Calculated properties

ordered BaAg₂Sn₀.₅Ge₁.₅ (P4̄m2)
functional: r²SCAN
lattice constant a: 4.622 Å
lattice constant c: 11.25 Å

Sc₂ZrAl₅ (I4/mmm)
functional: r²SCAN
lattice constant a: 4.105 Å
lattice constant c: 17.19 Å
density: 3.625 g/cm³
mean distance to the nearest neighbour: 2.864 Å
shortest distance between two atoms: 2.851 Å

CsZn4P3 (P4/mmm), Sr substituting for Cs, 1 in 4
functional: r²SCAN
lattice constant a: 4.096 Å
lattice constant c: 9.836 Å
mean distance from the doped site to its 20 nearest neighbours: 3.854 Å
change in volume per atom: -3.785 %

Sr₃Sc₂Cu₂O₅Se₂ (I4/mmm)
functional: r²SCAN
lattice constant a: 4.100 Å
lattice constant c: 26.68 Å

Fr₂CdTe₂ (Ibam), point defect Cu_Cd, on 1 of 6 sublattice sites
functional: HSE06
lattice constant a: 8.073 Å
lattice constant b: 15.71 Å
lattice constant c: 7.529 Å
mean distance from the doped site to its 4 nearest neighbours: 2.698 Å
change in volume per atom: -1.222 %

ordered Cd₀.₈Zn₀.₂S₀.₈Te₀.₂ (Imm2)
functional: HSE06
lattice constant a: 4.191 Å
lattice constant b: 4.192 Å
lattice constant c: 29.62 Å
density: 4.920 g/cm³
mean distance to the nearest neighbour: 2.534 Å
shortest distance between two atoms: 2.409 Å

cadmium selenide (Fm3̄m), point defect W_Cd, on 1 of 16 sublattice sites
functional: r²SCAN
lattice constant a: 5.686 Å
change in volume per atom: -0.268 %

Ac₂ZnMnO₆ (C2/m)
functional: r²SCAN
lattice constant a: 9.658 Å
lattice constant b: 5.570 Å
lattice constant c: 5.615 Å

mercury(II) cyanamide (P2₁/c)
functional: rVV10
lattice constant a: 5.533 Å
lattice constant b: 7.097 Å
lattice constant c: 6.875 Å
β of the conventional cell: 111.1 °
expt.: a = 5.552 Å (diffraction by Liu et al., on the paper's own axes)

Li₂B₂S₅ (Cmcm), point defect Sb_S (site 1 of 3), on 1 of 30 sublattice sites
functional: HSE06
lattice constant a: 15.96 Å
lattice constant b: 6.662 Å
lattice constant c: 6.945 Å
mean distance from the doped site to its 2 nearest neighbours: 2.205 Å
change in volume per atom: 2.014 %

GeBiSbTe₄ (Pm)
functional: r2SCAN+rVV10
lattice constant a: 7.425 Å
lattice constant b: 4.283 Å
lattice constant c: 14.34 Å
density: 6.761 g/cm³
mean distance to the nearest neighbour: 2.957 Å
β of the conventional cell: 100.1 °

Hf₂ZrCoCu₂Al₃ (Amm2)
functional: r²SCAN
lattice constant a: 4.009 Å
lattice constant b: 11.18 Å
lattice constant c: 6.400 Å
density: 8.281 g/cm³
mean distance to the nearest neighbour: 2.531 Å
shortest distance between two atoms: 2.481 Å